Benchmark for C10H12Br6N4O (Fdd2)

Volume: calculated: r2SCAN+rVV10 13.65 Å³/atom | lab: 14.04 Å³/atom (293 K, diffraction)